Q: What does AM05 give for A15 V3Ge?
A: The K_0 is 203 GPa.
In the lab, it shows a bulk modulus of 173 GPa (4.2 K).

Q: What does MS2 give for AlZr3 (space group Pm-3m)?
A: The K_0 is 103 GPa.

Task: estimate the revPBE+D3 result for alpha-As2Te3 (space group C2/m).
Answer: K_0 42 GPa
Experiment gives it a bulk modulus of 24 GPa (powder, high-pressure X-ray diffraction).

Task: estimate the r²SCAN+D4 result for rock-salt KBr (space group Fm-3m).
Answer: K_0 17 GPa
Experiment gives it a bulk modulus of 14.8 GPa (rocksalt, 293 K).

Task: estimate the PET-OMat, Reuss's bound at 300 K, on a structure that the potential relaxed and DFT didn't result for cubic Sc2O3 (space group Ia-3).
Answer: K_0 158 GPa
In the lab, Sc2O3 (Ia-3) shows a bulk modulus of 189 GPa (powder, equation of state).

Task: estimate the HSEsol result for BeAlSiO4(OH) (space group P21/c).
Answer: K_0 160 GPa
Experimentally, it has a bulk modulus of 159 GPa (euclase, single crystal, isothermal, pressure derivative assumed 4, static compression).

Q: What does DFT (r2SCAN) give for rock-salt CaO (space group Fm-3m)?
A: The K_0 is 117 GPa.
Measurements on CaO (Fm-3m) find a bulk modulus of 111.2 GPa (powder).

Task: estimate the PBE0 result for rock-salt TmTe (space group Fm-3m) (4f electrons in the valence).
Answer: K_0 38 GPa
In experiments on it, the bulk modulus is 38 GPa (single crystal, 300 K, from (c11+2c12)/3).

Q: What does PBEsol, Reuss's bound at 300 K, on the crystal relaxed again in that give for rock-salt NaBr (space group Fm-3m)?
A: The K_0 is 18 GPa.
Experiment gives it a bulk modulus of 19.9 GPa (298 K).

Task: estimate the vdW-DF-cx result for hexagonal close-packed Lu.
Answer: K_0 50 GPa
Measurements on it find a bulk modulus of 47.6 GPa (hcp).

Q: What does PET-OMAD, Reuss's bound at 300 K, on a structure that the potential relaxed and DFT didn't give for AgAuTe4 (space group P2/c)?
A: The K_0 is 32 GPa.
In experiments on it, the bulk modulus is 41.1 GPa (low-pressure monoclinic P2/c, single crystal, 300 K, high-pressure XRD).

Task: estimate the vdW-DF-cx result for orthorhombic AlYO3.
Answer: K_0 203 GPa
Experiment gives it a bulk modulus of 192 GPa (isothermal equation of state from diffraction to 8.8 GPa).